rhombohedral Cr2Se3 in R-3, +2.4% biaxial strain in the (0001) plane, other dimensions held; WC; net moment 1.20 μB/atom
Gd$_{3}$Ru$_{8}$C$_{6}$ in Fmmm, no. 69; PBE+U; net moment 1.25 μB/atom
BaCrO$_{2}$ in P4/mmm, no. 123, under biaxial strain of -3% in the (001) plane, other dimensions fixed; PBE+U; net moment 0.00 μB/atom
HfCrSb$_{2}$ in P$\bar{3}$m1, no. 164, under biaxial strain of +2% in the (0001) plane, other dimensions fixed; LDA; net moment 0.00 μB/atom
hexagonal close-packed nickel, (11$\bar{2}$0) in-plane biaxial strain of -0.8%; PBE; net moment 0.64 μB/atom; vs measured: unstrained Ni (Fm-3m): saturation moment per atom = 0.6 μB (bulk)
IrCo3 in P-6m2, +2% biaxial strain in the (0001) plane; WC; net moment 1.23 μB/atom
CeAlGe in I4$_{1}$md, no. 109; PBEsol; net moment 0.30 μB/atom; vs measured: saturation moment per atom = 0.2667 μB (in a saturating field, along a, 1.8 K, vibrating-sample magnetometry at 140 kOe)
HfVSe$_{4}$ in Pc, no. 7; r2SCAN; net moment 0.17 μB/atom
MgCo$_{2}$ in P6$_{3}$/mmc, no. 194, in the ferromagnetic phase; LDA (remark: doubtful); net moment 0.74 μB/atom
MnCoNi$_{6}$ in P4/mmm, no. 123, ε = -3% along [110], all other strain components zero; PBEsol; net moment 1.06 μB/atom
TaCrN2 in P4/mmm; PBEsol; net moment 0.60 μB/atom
L12 Ni$_{3}$Pt; LDA; net moment 0.50 μB/atom; vs measured: saturation moment per atom = 0.415 μB (Cu3Au type, 0 K, ordered state)
HfVO4 in Pmn21; PBEsol; net moment 0.17 μB/atom
TiTa$_{2}$NbCo$_{8}$ in R3m, no. 160; PBEsol; net moment 0.11 μB/atom
Li$_{2}$CoNiO$_{4}$ in P$\bar{3}$m1, no. 164; PBE; net moment 0.13 μB/atom
Bi$_{2}$FeAlO$_{6}$ in R3, no. 146; HSE06 (remark: not the ground state); net moment 0.50 μB/atom